DFT results

DFT-PBEsol predicts that the barium lead sulfide BaPb2S3 [P-3m1, trigonal] has a V/N of 27.8 Å^3/atom. PET-OMat-S (machine-learned potential) predicts that Mg2CdSc6Zn3 [Cmmm] has a V/N of 20.8 Å^3/atom. DFT-r2SCAN predicts that chalcopyrite AgGaS2 [I-42d] (-1.5% biaxial strain in the (001) plane) has a V/N of 21.3 Å^3/atom. Measurements on unstrained AgGaS2 (I-42d) find a volume of 21.30 Å³/atom (diffraction). SevenNet-0 (machine-learned potential) predicts that the lead copper oxide PbCu2O3 [P2/m, monoclinic] has a V/N of 14.1 Å^3/atom. DFT-HSE06 predicts that Sm2SbO2 [I4/mmm, tetragonal] has a V/N of 20.8 Å^3/atom. r²SCAN+D4 gives InGaPAs [Pmm2] a V/N of 23.9 Å^3/atom. SCAN predicts that the Sr-Cu compound Sr2Cu [I4/mcm, tetragonal] has a V/N of 35.0 Å^3/atom. rigid-ion Morse (force field) predicts that MgZnO2 [Pmmn] (+3% biaxial strain in the (100) plane) has a V/N of 9.7 Å^3/atom. SevenNet-l3i5 (machine-learned potential) predicts that CoPtF6 [R-3] (+1.6% biaxial strain in the (10-10) plane) has a V/N of 13.5 Å^3/atom. Measurements on unstrained CoPtF6 (R-3) find a volume of 12.46 Å³/atom (diffraction). DFT-HSE06 predicts that the aluminum nitride AlN [F-43m, cubic] has a V/N of 10.4 Å^3/atom. When AlN (P63mc) is measured, the volume is 10.43 Å³/atom (diffraction). DFT-r2SCAN gives Co3IrSb4TeSe3 [R3] a V/N of 19.1 Å^3/atom. DFT-PBEsol predicts that K2InBiIBr5 [P1, triclinic] has a V/N of 38.8 Å^3/atom. DFT-PBEsol predicts that the scandium silver selenide ScAgSe2 [C2/m, monoclinic] (remark: doubtful: it relaxed to a cell whose proportions differ from the given one's by over 8%) has a V/N of 20.7 Å^3/atom. DFT (LDA) predicts that the scandium oxide Sc2O3 [C2/m, monoclinic] has a V/N of 11.5 Å^3/atom. Experiment gives Sc2O3 (Ia-3) a volume of 11.96 Å³/atom (diffraction). PBEsol+D3(BJ) gives CH5NO2 [Pc, monoclinic] (under an applied pressure of 3 GPa) a V/N of 7.4 Å^3/atom. DFT-r2SCAN gives Er2BiN2 [I4/mmm] a V/N of 19.5 Å^3/atom.